Calculated properties

r²SCAN+rVV10 with independent particles and HSE06's gap, where absorption reaches 1 per μm run on NbI5Cl6 (P-1) (remark: by direct transitions alone, 0.10 eV above the indirect gap) finished: photon energy at which absorption reaches 1 per μm = 2.03 eV
r2SCAN run on V2BeO6 (C2) finished: calculated least direct gap = 2.82 eV
PBEsol run on IrLa2I (P-3m1) finished: phonon-limited resistivity at 300 K along the best direction = 48.27 μΩ cm, ratio of the highest to the lowest resistivity by direction = 6.22, phonon-limited resistivity at 77 K by Ziman's formula = 14.79 μΩ cm, rise of the phonon-limited resistivity with temperature at 300 K = 0.34 % per K, Drude lifetime of the electrons at 300 K = 13.2 fs, plasma energy in PBEsol = 2.35 eV
r2SCAN run on Be2NiCo2B (Cmcm) (remark: the magnetic order is undecided) finished: largest atomic moment = 1.74 μB, magnetisation = 0.00 T, size of the spin polarisation at Fermi level = 0.0 %, lead of parallel spins over the best other order = -2 meV per magnetic atom
r2SCAN run on YCa2KO4 (Fmm2) finished: density = 3.83 g/cm³, cohesive energy = 5.53 eV/atom
r2SCAN run on NbZrP (Pnma) finished: mean absorption of a small sphere in water from 700 to 1350 nm = 4.6 μm² per μm³, mean absorption of a small sphere in water from 400 to 700 nm = 13.3 μm² per μm³
r2SCAN run on paracelsian (barium aluminosilicate) finished: volume = 14.4 Å³ per atom [expt.: volume = 14.35 Å³/atom (diffraction)]
r2SCAN run on antimony selenoiodide (SbSeI) (C2/m) finished: electronic permittivity = 9.06
r²SCAN with independent particles and HSE06's gap, at long wavelengths run on β-tin(II) pyrophosphate (P-1) finished: long-wave birefringence by independent particles = 0.048, long-wave refractive index by independent particles = 1.80
PBEsol run on VNi2S4 (I-42m) finished: density = 3.66 g/cm³, states at Fermi level = 0.53 per eV per atom
PBEsol run on Al3TiY2 (R-3m) finished: volume = 20.4 Å³ per atom
HSE06 run on PbCl2-type thorium(IV) sulfide (Pnma) finished: calculated band gap = 1.77 eV
r2SCAN run on NaGeCl3 (R3c) finished: volume = 26.5 Å³ per atom
r²SCAN+U run on BeCrF6 (R-3) finished: largest atomic moment = 1.65 μB, magnetisation = 0.29 T, lead of parallel spins over the best other order = 3 meV per magnetic atom
r²SCAN+rVV10 run on thallium uranate (Tl2UO4) (P-3m1) finished: density = 9.61 g/cm³, energy above competing phases = 20 meV/atom, cohesive energy = 5.42 eV/atom
r²SCAN+rVV10 run on LiSbS2 (Pna21) finished: density = 3.90 g/cm³, energy above competing phases = 14 meV/atom, cohesive energy = 3.42 eV/atom